DFT results

We ran PBEsol+SOC on C4H10Br2CuN10 in P-1 (at 8 GPa) and found that its maximum local spin moment is 0.496 μB and its highest atom-resolved orbital moment m<sub>L</sub> in absolute value is 0.018 μB.

In experiments on Cu2FeSiS4 (Pmn21), the ordered moment is 2.9 μB (for Fe, give or take 0.1, at 2 K, by neutron diffraction, on a powder). We ran hybrid DFT (HSE06) on Cu2FeSiS4 in Pmn21 (spins 90° spiral) and found that its maximum local spin moment is 3.443 μB.

When FeCl3 (R-3) is measured, the ordered moment is 4.3 μB (for Fe, 4.2 K, neutron diffraction). We ran r2SCAN+rVV10 on molysite (FeCl<sub>3</sub>) in No. 148 (remark: not the ground state) and found that its maximum local spin moment is 4.039 μB.

When ZrMnRhGe in No. 216 (lattice fixed to that of TiMnRhGe) is calculated with DFT (PBEsol), the maximum local spin moment is 0.000 μB, the ν<sub>VRH</sub> is 0.335, the polycrystalline longitudinal elastic wave velocity v<sub>l</sub> is 6.818 km s⁻¹, the v<sub>t</sub> (polycrystal) is 3.400 km s⁻¹ and the elastic-constant Debye temperature T<sub>D</sub> is 484.1 K.

When Rb<sub>3</sub>ErV<sub>2</sub>O<sub>8</sub> in No. 164 (+2.4% (11-20) biaxial strain) is calculated with hybrid DFT (HSE06) (remark: not the ground state), the maximum local spin moment is 2.958 μB.

When TaMnIr2 in P4/mmm (spins parallel) is calculated with DFT-LDA, the maximum local spin moment is 1.847 μB.

Measurements on Ba2LaRuO6 (P-1) find an ordered moment of 1.96 μB (powder, for Ru, neutron diffraction). We ran EV93 on Ba2LaRuO6 in P-1 and found that its maximum local spin moment is 2.037 μB.

We ran HSE12s on VW<sub>3</sub>Se<sub>7</sub>Te in No. 156 and found that its maximum local spin moment is 1.519 μB.

We ran hybrid DFT (HSE06) on Mg<sub>2</sub>MnCl<sub>6</sub> in No. 12 (magnetic ordering: ferromagnetic) and found that its maximum local spin moment is 4.568 μB.

Measurements on unstrained UAu2 (P6/mmm) find an ordered moment of 1 μB (for U, 2 K, magnetometry and neutron diffraction). We ran DFT-LDA on UAu<sub>2</sub> in No. 65 (+3% (001) biaxial strain) (remark: doubtful: the result may have an error that comes from the set-up or the analysis) and found that its maximum local spin moment is 2.117 μB.

When Mo3Fe in Pm-3n is calculated with hybrid DFT (HSE06), the maximum local spin moment is 3.172 μB, the ν<sub>VRH</sub> is 0.315, the polycrystalline longitudinal elastic wave velocity v<sub>l</sub> is 6.278 km s⁻¹, the v<sub>t</sub> (polycrystal) is 3.260 km s⁻¹ and the elastic-constant Debye temperature T<sub>D</sub> is 442.6 K.

We ran HSE12s on IrF<sub>4</sub> in No. 43 and found that its maximum local spin moment is 0.773 μB.